Simulation summary

Compound & Space group & Functional & Cell volume per atom [Å^3/atom] & measured \\
\hline
Co1 Ge2 In3 Sc3 & P-62m, No. 189 & r2SCAN meta-GGA & 19 & - \\
Heusler YAg2In & - & r2SCAN meta-GGA & 21 & volume = 20.66 Å³/atom (diffraction) \\
Ag4 In1 La5 & P4/mmm, No. 123 & r2SCAN meta-GGA & 28 & - \\
Cs4 Cu6 S5 & P31m, No. 157 & r2SCAN+rVV10 & 31 & - \\
PHF2 & P212121 & r2SCAN+rVV10 & 12 & - \\
Ir4 Si4 Sr3 & I-43m, No. 217 & r2SCAN meta-GGA & 20 & - \\
Ba1 In2 La3 & Pm, No. 6 & r2SCAN meta-GGA & 35 & - \\
CoPdAu & P4/nmm & r2SCAN meta-GGA & 15 & - \\
Mg5 Pd2 & P6_3/mmc, No. 194 & r2SCAN meta-GGA & 19 & volume = 18.86 Å³/atom (diffraction) \\
In1 Ir4 Te8 & F-43m, No. 216 & r2SCAN+rVV10 & 28 & - \\
Ag1 F6 K1 Pd1 & P312, No. 149 & r2SCAN meta-GGA & 17 & - \\
MgNi3P2 & C2/m & r2SCAN meta-GGA & 12 & - \\
Ge1 La7 N5 & Cmcm, No. 63 & r2SCAN meta-GGA & 21 & - \\
Cr1 O6 Sc1 Sr2 & C2/m, No. 12 & r2SCAN+U & 12 & - \\
Mg9Sn5 & R-3 & r2SCAN meta-GGA & 24 & - \\
TaNbW4 & C2/m & r2SCAN meta-GGA & 16 & - \\